DFT results

IrCo2 (space group P-3m1), cobalt-site nickel (NiCo) (site 4 of 4), with 12.5% nickel by DFT (r2SCAN) (remark: not the ground state) -> N(E) within ~0.4 eV of EF 0.865 states/eV per atom, electron spin polarization in an energy window around EF -33.66 %, total magnetization of the cell 15.29 μ_B, largest local magnetic moment (spin contribution) 2.057 μ_B
CrFe4Ir (space group F-43m) by DFT (PBEsol) (remark: doubtful) -> N(E) within ~0.4 eV of EF 0.918 states/eV per atom, electron spin polarization in an energy window around EF 7.75 %, largest local magnetic moment (spin contribution) 2.003 μ_B
Pd8AuSn2 (space group P-1), tin-site aluminum (AlSn), 1 of 6 replaced by HSE12 -> N(E) within ~0.4 eV of EF 0.270 states/eV per atom
W2MnB2 (space group P4/mbm) by hybrid DFT (HSE06) (remark: not the ground state) -> N(E) within ~0.4 eV of EF 0.234 states/eV per atom, electron spin polarization in an energy window around EF 27.50 %, largest local magnetic moment (spin contribution) 3.383 μ_B
Ta4AlB10 (space group P6/mmm), tantalum-site titanium (TiTa) (site 1 of 2), with 25% titanium by hybrid DFT (HSE06) -> N(E) within ~0.4 eV of EF 0.172 states/eV per atom
MoPt2-type WPt2 by HSE12 -> N(E) within ~0.4 eV of EF 0.373 states/eV per atom
La2Rh3ZnSi4 (space group P-4m2), rhodium-site gold (AuRh) (5-fold site), 1 of 12 replaced by DFT (r2SCAN) -> N(E) within ~0.4 eV of EF 0.531 states/eV per atom
Y2TeSe (space group P4mm), Br substituting for Te, 1 in 8 by HISS -> N(E) within ~0.4 eV of EF 0.371 states/eV per atom
Pd6Ag2Ge (space group P-62m) by DFT (PBEsol) -> N(E) within ~0.4 eV of EF 0.575 states/eV per atom
HfRh3Ge2 (space group P6_3/mmc) by rMS-RPBEl -> N(E) within ~0.4 eV of EF 0.309 states/eV per atom
La3PdGe3 (space group Imm2), neutral germanium-site vacancy (VGe) (next to 2 Ge), supercell size: 35 atoms by DFT (PBEsol) -> N(E) within ~0.4 eV of EF 0.813 states/eV per atom
Pd12CuSn3 (space group P4/mmm), neutral Pd vacancy (site 3 of 5), 32-atom cell by r2SCAN+SOC -> N(E) within ~0.4 eV of EF 0.632 states/eV per atom
Ca2Pt3InGa4 (space group P-4m2), neutral Ga vacancy (site 3 of 3), 30-atom cell by r2SCAN+SOC -> N(E) within ~0.4 eV of EF 0.435 states/eV per atom
Pb2HgSnSe4 (space group P2/m) by DFT (PBEsol) -> N(E) within ~0.4 eV of EF 0.210 states/eV per atom
Ba2YFe3O8 (space group P4/mmm) by optB86b-vdW (remark: not the ground state) -> N(E) within ~0.4 eV of EF 0.452 states/eV per atom, electron spin polarization in an energy window around EF -43.04 %, largest local magnetic moment (spin contribution) 3.553 μ_B; vs measured: ordered moment 3.49 μB (for Fe, 295 K, neutron powder diffraction)
Sc6RuBi2 (space group P-62m), neutral hydrogen at an interstitial site (H_i), supercell size: 27 atoms by optB88-vdW -> N(E) within ~0.4 eV of EF 0.942 states/eV per atom